DFT results

crystal, space group, method, result, observed
CoCl2·4H2O, P21/c, r2SCAN+U+rVV10, formation energy from the elements -1.10 eV/atom, CoCl2(H2O)4 (phase not stated): formation enthalpy = -1537 kJ/mol (298.15 K)
AuGe12Si16P3, P1, r2SCAN meta-GGA, G-modulus 59.2 GPa; elastic modulus (E) 144 GPa; Poisson ratio (ν) 0.22; crystallographic density Dx 3.99 g/cm3; bulk modulus B 85.3 GPa; universal anisotropy index A^U 0.30, -
Cr2(PO4)3, R-3c, HSE06 hybrid DFT, theoretical Eg (direct) 0.12 eV, -
Ca(SCN)2·2H2O, Pnma, r2SCAN+rVV10, atomic volume 13.6 Å³ per atom, volume = 14.14 Å³/atom (diffraction)